DFT results

Formula, Space group, Case, Method, Remark, Result, experiment
CdGaSbS, #160, -, DFT (r2SCAN), -, volume per atom 27.2 A^3/atom, -
D019 MoIr3, -, -, hybrid DFT (HSE06), without LO-TO splitting, highest phonon wavenumber at q = 0 (without LO–TO splitting) 216 cm^-1, -
AuBe5-type ZrNi5, -, -, SevenNet-0 (machine-learned potential), -, formation energy per atom -0.33 eV atom⁻¹, "formation enthalpy -209.9 kJ/mol (powder, calorimetry)"
LaH2I, #164, sheared by +1.8% between the [11-20] and [0001] axes, rVV10, -, ΔE vs. the undeformed cell 0.210 meV atom⁻¹; shear stress 0.171 GPa, -
PtSnTe3S, #156, -1% [11-20] uniaxial strain, r2SCAN+rVV10, -, "D(E) averaged from about 0.2 eV below to about 0.2 eV above E_F 0.335 states/eV per atom; ΔE vs. the undeformed cell 0.469 meV atom⁻¹; uniaxial stress (+ tensile, − compressive) -0.661 GPa", -
CaPtGeSi2, I4mm, -, DFT (r2SCAN), -, intrinsic resistivity at 300 K 28.9 μΩ cm, -
Ba2Ni3Ga, #25, -, hybrid DFT (HSE06), -, Debye temperature from elastic constants 223.5 K, -
Li2HgSiSe2Te2, Fmm2, -, PET-MAD-S 1.6 (machine-learned potential), without LO-TO splitting, highest phonon wavenumber at q = 0 (without LO–TO splitting) 399 cm^-1, -
Mg5S4Te, #160, -, DFT (r2SCAN), -, lowest Γ-point phonon frequency excluding acoustic modes (imaginary reported as negative) 36.77 cm^-1, -
V2Zn5Pt, #21, -, DFT-PBEsol, -, incompressibility 129 GPa, -
Zn2Cd2STe3, #5, -, DFT (r2SCAN), -, ε_∞ (isotropic average) 7.290; long-wavelength refractive index n_∞ averaged over polarisation directions 2.700, -
TaNbCo6, #123, -, DFT (r2SCAN), -, phonon-limited basal-plane resistivity at 300 K 9.894 μΩ cm; c-axis resistivity due to electron-phonon scattering at 300 K 10.84 μΩ cm; e-ph coupling constant 0.174; average distance an electron travels between collisions at 300 K 13.04 nm, -